Q: What does MACE-MPA-0 (machine-learned potential) give for Ir3AlB in R-3m (remark: without LO-TO splitting)?
A: The highest-frequency Γ mode without LO–TO splitting is 641 1/cm.

Task: estimate the BEEF-vdW result for AgIn3Sb3 in I4mm.
Answer: volume 27.0 Å^3/atom

Q: What does DFT (PBEsol) give for L12 Fe3Ge (120° spin structure)?
A: The density of states N(E) averaged over approximately EF ± 0.2 eV is 1.685 states/eV per atom, the average electron speed at the Fermi level is 1.160 10⁵ m/s, the highest spin moment of any atom is 1.734 μB and the energy relative to the FM-initialized state is 216.6 meV per Fe atom.
In the lab, Fe3Ge (Pm-3m) shows an ordered moment of 2.2 μB (for Fe, magnetization and Mossbauer spectroscopy).

Task: estimate the DFT (r2SCAN) result for TaTiSi3C5 in Cm (uniaxial strain ε = -1% along [001]).
Answer: longest Ta bond length in the first coordination shell 2.070 angstrom and ⟨ε⊥⟩ 0.239 %